First-principles data

r2SCAN+rVV10 run on film of cubic CoSi2(111) on orthorhombic Co2Si(001) finished: W_sep = 3.59 J m⁻², minimum atom–atom distance between film and substrate = 2.16 Å, contact potential difference V_CPD = 0.447 eV
r2SCAN+rVV10 with HSE06 band edges run on Ag(001)–YOF(0001) interface finished: barrier height ΦBn = 2.90 eV
a dielectric-dependent hybrid+SOC run on β-Ga2O3–β-Al1.25In0.5Ga0.25O3 heterointerface on β-Ga2O3(−201) (remark: this method failed a lab check: barrier for holes) finished: valence band offset (β-Ga2O3 relative to β-Al1.25In0.5Ga0.25O3) = -0.0884 eV
DFT (r2SCAN) run on cubic double perovskite Ba2YNbO6 finished: volume per atom = 15 Å³/atom [experimental value: volume = 14.99 Å³/atom (diffraction)]